Simulation summary

r²SCAN predicts that SrZrCu2 [P4/mmm, #123] has a calculated density of 6.003 g/cm³, a mean NN distance of 2.830 Å, a lattice parameter along the a axis of 3.440 Å, a c of 7.151 Å and a mean bond length between the Cu site and its 5 nearest neighbours of 2.733 Å.
r²SCAN gives MgAl2Se4 [I-42m] (-1.5% biaxial strain in the (001) plane) a calculated Eg (direct) of 2.866 eV.
MN12-SX gives Mg2SSe [R-3m, #166] ((0001) in-plane biaxial strain of -1%) a calculated Eg (direct) of 4.192 eV.
GW (G0W0 from HSE06) predicts that CdZn3S3Te [P3m1, #156] has a calculated Eg (direct) of 1.597 eV.
GGA-PBEsol predicts that CsRbYInO4 [P2/m, #10] has an aggregate shear-wave velocity VS of 2.722 km s⁻¹ and a Debye temperature from elastic constants of 353.4 K.
r2SCAN+rVV10 predicts that InGa3P2As2 [R3m, #160] has a calculated Eg (direct) of 0.569 eV.
mBEEF gives KLi2SbSe2S2 [Fmm2, #42] an electron effective mass m* of 0.78 m₀.
GGA-PBEsol gives tetragonal lead titanate [P4mm, #99] (remark: doubtful: two programs disagree under PBEsol) a VRH Poisson's ratio of 0.259 and a polycrystalline longitudinal sound velocity of 4.245 km s⁻¹. As measured, PbTiO3 (P4mm) has a Poisson's ratio of 0.2 (tetragonal perovskite).
LDA gives NbRuIrCo [Pmmm, #47] (remark: without LO-TO splitting) an ω_max(Γ) of 221 cm-1.
HSE gives GaAlB2N4 [R3m, #160] a calculated band gap of 4.01 eV.
rev-vdW-DF2 predicts that Mn2Co3Al [Cmmm, #65] (remark: doubtful: it includes the strain energy of another functional's geometry) has an E_f of -0.22 eV per atom.
GGA-PBEsol gives Cs2Sn2BrCl5 [Cm] an electron effective mass m* of 0.88 m₀.
r²SCAN predicts that LaIr2SiAs [I4mm] has a volume of 18.0 Å³/atom.
MACE-MPA-0 (machine-learned potential) gives Ti2Co3NiAl6 [I4mm, #107] a G_VRH of 87.77 GPa, a Young's modulus (Voigt–Reuss–Hill average) of 223.2 GPa, a maximum zone-centre vibrational frequency of the computational cell of 354.1 cm-1, a formation energy referenced to the P4/mmm phases of TiNi2Al3 and TiCo2Al3 of 3.307 meV atom⁻¹, a VRH Poisson's ratio of 0.271 and a polycrystalline longitudinal sound velocity of 7.342 km s⁻¹.
SevenNet-0 (machine-learned potential) predicts that W2Si [P-3m1, #164] has an E_f of -0.21 eV per atom.
HSE predicts that tantalum phosphide [P-62m, #189] has a calculated band gap of 0.00 eV. When TaP (I41md) is measured, the band gap is 0 eV (metallic, no gap).
GGA-PBEsol predicts that TaZr2TiN4 [Pmm2, #25] has a Debye temperature from elastic constants of 625.8 K.
PBEsol+D3(BJ) predicts that Zn7SeS5Te [Cm, #8] has a reciprocal of the direction-averaged inverse hole effective mass of 0.375 m₀.
r²SCAN predicts that Rb2ScInBr6 [R3, #146] (in the unit cell of K2ScInBr6) has a mean NN distance of 2.848 Å and a mean bond length between the Rb site and its 6 nearest neighbours of 3.526 Å.
HSE predicts that ScZrIn [I4mm, #107] (remark: without LO-TO splitting) has an ω_max(Γ) of 241 cm-1.
GGA-PBEsol predicts that Zn2GaAl3O8 [R-3m] has a static dielectric constant κ of 9.6.
r2SCAN+D3(BJ)-ATM predicts that B1 aluminum nitride ((001) in-plane biaxial strain of -2.4%) has a lowest optical phonon frequency at Γ (imaginary shown as negative) of 374.6 cm-1, an average electronic part of the relative permittivity of 4.660, a static refractive index n(0) averaged over directions of 2.159 and a birefringence (ne − no) of 0.046. In the lab, unstrained AlN (P63mc) shows an electronic permittivity of 4.6 and a refractive index of 2.1.
WC predicts that Mg2ScZn [P4mm, #99] has a DOS within ~0.2 eV of EF of 0.817 states/eV per atom.
r²SCAN gives RbRhSe2 [R3m, #160] a calculated density of 5.937 g/cm³, a mean NN distance of 2.739 Å, a lattice parameter along the a axis of 3.866 Å, a c of 22.45 Å and a mean bond length between the Rb site and its 16 nearest neighbours of 3.761 Å.
HISS gives ZrCuAl2 [P4/mmm, #123] a bulk elastic modulus of 117 GPa.
CAM-B3LYP+SOC predicts that AgCuCdSiTe4 [I-4, #82] ((110) in-plane biaxial strain of +1%) has a calculated Eg (direct) of 3.199 eV, a ΔE vs. the undeformed cell of 1.619 meV atom⁻¹ and a mean biaxial stress (tension positive) of 0.847 GPa.
HSE gives RbHgAuS2 [Cmme, #67] a calculated Eg (direct) of 2.810 eV.
GGA-PBEsol predicts that La3YSe6 [P3m1, #156] has a c13 of 48.57 GPa, a c33 of 49.34 GPa, a c44 of 35.51 GPa, a VRH Poisson's ratio of 0.369, a polycrystalline longitudinal sound velocity of 3.579 km s⁻¹ and an aggregate shear-wave velocity VS of 1.630 km s⁻¹.
rSCAN predicts that Al3PAsSb [Imm2, #44] (remark: doubtful) has an electron effective mass m* of 0.34 m₀.
GGA-PBEsol predicts that Zr3ZnAl2 [P4/mmm, #123] has a volume of 18.4 Å³/atom.
PET-OMAD-S (machine-learned potential) gives RbY2InS4 [P-6m2, #187] a G_VRH of 26.34 GPa, a Young's modulus (Voigt–Reuss–Hill average) of 66.47 GPa, a c11 of 82.29 GPa, a c12 of 28.43 GPa, a c13 of 27.72 GPa and a c33 of 86.33 GPa.
rev-vdW-DF2 gives 3R-molybdenum diselenide [R3m, #160] (under biaxial strain of +2.4% in the (0001) plane, other dimensions fixed) a ΔE vs. the undeformed cell of 14.79 meV atom⁻¹ and a mean biaxial stress (tension positive) of 4.774 GPa.